{"compound": "Gd2Au2In", "space_group": "P4/mbm", "method": "r2SCAN meta-GGA", "remark": "without LO-TO splitting", "highest optical phonon frequency at Γ [cm^-1]": 139}
{"compound": "C14H18Ag2Cl4P2", "space_group": "C2/m", "method": "HISS", "theoretical band-gap energy [eV]": 1.04}
{"compound": "F2 O6 P2 Te1", "space_group": "P-3", "system": "(0001) biaxial strain, ε = +1%", "method": "HSE12s", "theoretical band-gap energy [eV]": 5.16}
{"compound": "Co4 Pd3 Ru1", "space_group": "Cm", "method": "DFT (PBEsol)", "D_calc [g/cm3]": 10.87, "average nearest-neighbor distance [Å]": 2.515, "a [Å]": 17.12, "lattice parameter b [Å]": 2.611, "c-axis lattice parameter [Å]": 4.489, "conventional unit cell angle β [°]": 92.98}
{"compound": "Co5 Pd4", "space_group": "I4/mmm", "method": "SOGGA", "magnetic moment [μB per atom]": 1.15}
{"compound": "Cu1 Ir1 Mn1 Ti1", "space_group": "P42/mmc", "method": "r2SCAN meta-GGA", "remark": "doubtful", "magnetic moment [μB per atom]": 0.73}
{"compound": "Ca3 Po4 Sr1", "space_group": "Pm-3m", "system": "(110) biaxial strain, ε = +1%", "method": "HSEsol", "threshold energy for strong absorption (10 per micrometer) [eV]": 3.033, "optical reflectivity at a wavelength of 589 nm [%]": 22.80, "refractive index at 589 nm": 2.828, "extinction coefficient at 589 nm": 0.000, "refractive index at 193 nm": 1.741, "extinction coefficient at 193 nm": 2.420}
{"compound": "C2 I4 O2 Pt2", "space_group": "C2/c", "system": "(010) biaxial strain, ε = +1.6%", "method": "sX-LDA", "theoretical band-gap energy [eV]": 2.07}
{"compound": "Cl1 Fe1 O4 W1", "space_group": "Pmmn", "system": "udud magnetic order", "method": "DFT-LDA", "magnetic moment [μB per atom]": 0.00}
{"compound": "cinnabar-type mercury(II) oxide", "system": "uniaxial strain ∥ [11-20]: -1%", "measured": "unstrained HgO (Pnma): band gap 2.19 eV (powder, photoconductivity)", "method": "rev-vdW-DF2", "theoretical band-gap energy [eV]": 1.06}
{"compound": "CsCl-type MnRh", "measured": "volume 14.20 Å³/atom (diffraction)", "method": "PET-OMat-S (machine-learned potential)", "cell volume per atom [Å^3/atom]": 13.9}
{"compound": "TbLiS2", "space_group": "R-3m", "method": "MACE-MPA-0 (machine-learned potential)", "E_f [eV per atom]": -1.86}
{"compound": "Ga4Al2AsSb5", "space_group": "C2", "method": "MACE-MPA-0 (machine-learned potential)", "min. optical phonon freq. at Γ (imag. as negative) [cm^-1]": 59.38}
{"compound": "Fe3 In4", "space_group": "C2/m", "system": "at p = 4 GPa", "method": "r2SCAN meta-GGA", "DOS near E_F (about ±0.4 eV) [states/eV per atom]": 0.570, "max. atomic spin moment m_s [μ_B]": 2.489}
{"compound": "Fe4 In1 Ti1", "space_group": "F-43m", "method": "PBEsol+DMFT", "maximum long-time d-shell magnetic moment in the paramagnetic phase [μ_B]": 1.290, "largest instantaneous d-shell moment m_inst [μ_B]": 2.147, "quasiparticle mass renormalization": 3.028}
{"compound": "Sr2FeO3H", "space_group": "Immm", "method": "SevenNet-l3i5 (machine-learned potential)", "min. optical phonon freq. at Γ (imag. as negative) [cm^-1]": 107.5}